Simulation summary

YTi2N3 in I4/mmm, at 4.5 GPa / revTPSS / electronic density of states near the Fermi level (within about 0.2 eV) 0.393 states/eV per atom
V3B2 in P4/mbm / HSE06 / electronic density of states near the Fermi level (within about 0.2 eV) 0.245 states/eV per atom
Ag2HgGeSSe3 in Cm, +1% biaxial strain in the (001) plane, other dimensions held / HSE06 / computed lowest direct bandgap 0.701 eV
K2PbTiTe4 in P2/m / SevenNet-0 (machine-learned potential) / wavenumber of the lowest-lying optical phonon at the Brillouin zone centre (negative if imaginary) 24.82 cm-1
L21 YPd2Sn, at 5 GPa / r²SCAN / intrinsic resistivity at 300 K 74 μΩ cm; vs expt.: YPd2Sn (Fm-3m) at ambient pressure: resistivity 70.45 μΩ cm (polycrystal, 300 K, ac van der Pauw four-probe)
Ca2Ag2SeTeF2 in P4mm / PBEsol / wavenumber of the lowest-lying optical phonon at the Brillouin zone centre (negative if imaginary) 49.72 cm-1
Nb2B in R3m / HSE12s / electronic density of states near the Fermi level (within about 0.2 eV) 0.530 states/eV per atom
B3PAsSb in P3m1, at 4 GPa / sX-LDA / volume 13 Å^3/atom
Sn2Sb2Te5 in Cm / MACE-MPA-0 (machine-learned potential) / formation energy from the elements -0.2 eV per atom
Cr2Mn in Cmcm, +0.8% biaxial strain in the (010) plane / CHGNet 0.3.0 (machine-learned potential) (remark: without LO-TO splitting) / highest optical phonon frequency at Γ 198 cm-1
FeCuC5N6O in I4mm, +2.4% biaxial strain in the (001) plane, other dimensions held / HSE06 / maximum spin magnetic moment on a single atom 0.815 μB / E_strained − E_unstrained 11.11 meV per atom / mean biaxial stress (tension positive) 3.472 GPa
Ti3Al5 in P4/mmm / PBEsol / volume 16 Å^3/atom